Calculated properties

With PBEsol, we obtain for In₂S₂Te in I4/mmm, #139 a ΔE_f of -0.12 eV per atom.
Calculations on ZnGeSi₂N₄ in I4̄, #82 (under 1.5 GPa) with PBEsol yield a relative change in volume ΔV/V_0 of -0.835 %.
With SevenNet-0 (machine-learned potential), we obtain for LiSrLaNb₃O₉ in P3m1, #156 a ΔE_f of -2.68 eV per atom.
With PBEsol, we obtain for ScInAlN₃ in I4mm, #107 (ε_biax = +1% in the (001) plane) a strain perpendicular to the (001) plane of -0.809 %.
Calculations on NbNiSi in F4̄3m, #216 with LDA yield a mean atomic volume of 14.5 Å³ per atom.
Calculations on ZrSiC2 in P63mc (+1.5% biaxial strain in the (0001) plane) with GLLB-SC yield a CBM effective mass of 0.59 mₑ.
With rigid-ion Morse (force field), we obtain for Ba2SnTiO6 in Amm2 (-1.5% uniaxial strain along [010]) (remark: doubtful) a mean atomic volume of 13.3 Å³ per atom.
Calculations on h-BN with GW (G0W0 from PBEsol) yield a calculated band-gap energy of 5.11 eV. Experimentally, BN (P63/mmc) has a band gap of 6.0 eV (hexagonal, direct).
Calculations on NbSSe in P6₃mc, #186 (under 1 GPa) with r2SCAN+D3(BJ) yield an electronic DOS in a window of about ±0.2 eV centered on the Fermi energy of 0.918 states/eV per atom.
Calculations on ordered In₀.₇₅Al₀.₂₅N in Cm, #8 with PBE0@PBE yield a calculated lowest direct bandgap of 1.974 eV.
Calculations on ordered Cd₀.₅Zn₀.₅BrI in Pmm2, #25 with PBE+D3(BJ) yield a mass density of 4.794 g/cm³, an average nearest-neighbour interatomic distance of 2.610 Å, a lattice parameter along the a axis of 4.111 Å, a b-axis length of 4.147 Å, a unit cell dimension c of 12.02 Å and an avg. NN distance at the Zn site (4 neighbors) of 2.552 Å.
With SCC-DFTB (tight binding), we obtain for Si-III (under 3 GPa) a mean atomic volume of 18.0 Å³ per atom. Experimentally, Si (Ia-3) at ambient pressure has a volume of 18.26 Å³/atom (diffraction).
Calculations on Cd₂HgS₃ in P3m1, #156 (+2% biaxial strain parallel to (0001), zero out-of-plane strain) with PBE yield a min. optical phonon freq. at Γ (imag. as negative) of 26.55 cm^-1.
Calculations on ordered SnS₀.₅Se₀.₇₅Te₀.₇₅ in P3m1, #156 (in the unit cell of Pt₄S₂Se₃Te₃) with r2SCAN+D3(BJ) yield an average nearest-neighbour interatomic distance of 2.687 Å and an avg. NN distance at the Sn site (6 neighbors) of 2.702 Å.
With revPBE+D3(BJ), we obtain for Au4GaPb in R3 (remark: doubtful: it includes the strain energy of another functional's geometry) a ΔE_f of 0.02 eV per atom.
With AM05, we obtain for Nb8C3N5 in Amm2 (+2.25% uniaxial strain along [010]) an electronic DOS in a window of about ±0.4 eV centered on the Fermi energy of 0.435 states/eV per atom.